Formula  Space group  Case  lab value  Functional  Remark  Result
Ca2BeN2  I4/mmm  C substituting for N, 1 in 10  -  HSE06 hybrid DFT  -  computed max. energy gap near EF 1.050 eV; computed HOMO-LUMO gap 0.000 eV; total spin moment per cell 1 Bohr magnetons; maximum site-projected spin moment 0.347 Bohr magnetons
monoclinic KLaSiSe4  P21  neutral antisite Se on the Si sublattice (Se(Si)), calculated in a cell of 28 atoms  -  HSE06 hybrid DFT  -  computed max. energy gap near EF 1.803 eV; computed HOMO-LUMO gap 1.803 eV
orthorhombic AgNCO  Cmcm  Na substitutional on Ag (Na(Ag)), x_Na = 8.33%  undoped AgNCO (Cmcm): optical gap 4.0 eV (optical)  DD-r2SCANH  -  computed max. energy gap near EF 4.530 eV; computed HOMO-LUMO gap 4.530 eV
tetragonal CdAl2Te4 (cadmium aluminum telluride)  P-42m  Mg substitutional on Al (Mg(Al)), 1 out of 8  -  DFT (PBEsol)  -  computed max. energy gap near EF 1.552 eV; computed HOMO-LUMO gap 0.000 eV
hexagonal ZnTe (zinc telluride)  P6422  C substitutional on Zn (C(Zn)), 1 out of 12  undoped ZnTe (cubic, F-43m): band gap 2.28 eV (300 K, direct)  evGW@r2SCAN  -  computed max. energy gap near EF 1.198 eV; computed HOMO-LUMO gap 1.198 eV
post-perovskite MgGeO3  Cmcm  -  MgGeO3 (Pbca): optical gap 5.68 eV (polycrystal, 295 K, diffuse reflectance)  HSE06 hybrid DFT  -  computed max. energy gap near EF 4.801 eV; computed HOMO-LUMO gap 4.801 eV
monoclinic Hf3N4 (hafnium nitride)  C2/m  -  Hf3N4 (cubic Th3P4 type, I-43d): band gap 1.8 eV (nearly direct; spectroscopy combined with theory, soft X-ray spectroscopy)  HSE06 hybrid DFT  -  computed max. energy gap near EF 1.892 eV; computed HOMO-LUMO gap 1.892 eV
Fr2HCl  R-3m  -  -  HSE06 hybrid DFT  -  computed max. energy gap near EF 3.808 eV; computed HOMO-LUMO gap 3.808 eV
Ba2FeNbO6  Fm-3m  Ta substituting for Nb, 1 in 4  -  revPBE0  not the ground state  computed max. energy gap near EF 3.462 eV; computed HOMO-LUMO gap 3.462 eV; total spin moment per cell 19.99 Bohr magnetons; maximum site-projected spin moment 4.245 Bohr magnetons
rhombohedral Ca2LaNbO6 (calcium lanthanum niobium oxide)  R3  Ta substitutional on Nb (Ta(Nb)), 1 out of 4  -  rev-vdW-DF2  -  computed max. energy gap near EF 3.814 eV; computed HOMO-LUMO gap 3.814 eV
rhombohedral Ca3Gd4O9 (calcium gadolinium oxide)  R3  -  -  HSE06 hybrid DFT  -  computed max. energy gap near EF 4.978 eV; computed HOMO-LUMO gap 4.978 eV; maximum site-projected spin moment 6.923 Bohr magnetons
wolframite-type InVO4  -  -  -  B1WC  -  computed max. energy gap near EF 2.940 eV; computed HOMO-LUMO gap 2.940 eV